Calculated properties

Q: What does PBE+U give for Cs2Cr2V2O9 (P1)?
A: The lattice parameter a is 5.454 angstrom, the b lattice parameter is 7.842 angstrom and the lattice constant c is 8.263 angstrom.

Task: estimate the GGA-PBE result for Ta₅Ge₃ (#140) (+1.5% (001) biaxial strain).
Answer: lattice parameter a 6.766 angstrom, lattice constant c 11.95 angstrom, ρ 13.63 g/cc, ⟨dNN⟩ 2.670 angstrom, shortest bond length from Ge to its first coordination sphere 2.625 angstrom and maximum first-shell bond length around germanium 2.989 angstrom
Measurements on unstrained Ta5Ge3 (α, tetragonal, I4/mcm) find a = 6.6, c = 12.01 Å.

Q: What does GGA-PBE give for Ge₅Si₇ (#156)?
A: The lattice parameter a is 3.946 angstrom, the lattice constant c is 19.30 angstrom, the ρ is 3.572 g/cc and the ⟨dNN⟩ is 2.401 angstrom.

Q: What does GGA-PBEsol give for NiFeB₂ (#38) (-0.5% (001) biaxial strain)?
A: The lattice parameter a is 2.976 angstrom, the b lattice parameter is 2.840 angstrom, the lattice constant c is 7.299 angstrom, the ρ is 7.329 g/cc, the ⟨dNN⟩ is 1.953 angstrom and the shortest bond length from Fe to its first coordination sphere is 2.097 angstrom.

Task: estimate the rev-vdW-DF2 result for CdGeSb₂Te₅ (#156).
Answer: lattice parameter a 4.320 angstrom, lattice constant c 16.90 angstrom, ρ 6.483 g/cc, ⟨dNN⟩ 3.014 angstrom, shortest bond length from Cd to its first coordination sphere 3.022 angstrom and maximum first-shell bond length around cadmium 3.042 angstrom

Q: What does PBE+D3(BJ) give for hafnium pentatelluride (HfTe₅) (#63) (-2% (010) biaxial strain)?
A: The lattice parameter a is 3.877 angstrom, the b lattice parameter is 14.36 angstrom, the lattice constant c is 13.22 angstrom, the ρ is 7.370 g/cc, the ⟨dNN⟩ is 2.884 angstrom and the shortest bond length from Te to its first coordination sphere is 2.807 angstrom.
Experiment gives HfTe5 (Cmcm) a = 3.974, b = 14.492, c = 13.73 Å (diffraction, on the paper's own axes). Experiment gives unstrained HfTe5 (Cmcm) a density of 6.806 g/cm³ (298 K, pycnometry).

Q: What does GGA-PBE give for CuMgPCl (#25)?
A: The lattice parameter a is 3.496 angstrom, the b lattice parameter is 4.266 angstrom, the lattice constant c is 6.120 angstrom, the ρ is 2.807 g/cc, the ⟨dNN⟩ is 2.326 angstrom and the shortest bond length from P to its first coordination sphere is 2.207 angstrom.

Task: estimate the GGA-PBEsol result for tantalum pentoxide (Ta₂O₅) (#25) (+2% (001) biaxial strain).
Answer: lattice parameter a 3.911 angstrom, b lattice parameter 7.456 angstrom, lattice constant c 6.118 angstrom, ρ 8.227 g/cc, ⟨dNN⟩ 1.953 angstrom and shortest bond length from Ta to its first coordination sphere 1.928 angstrom
Measurements on unstrained Ta2O5 (phase not stated) find a density of 8.2 g/cm³ (printed as specific gravity).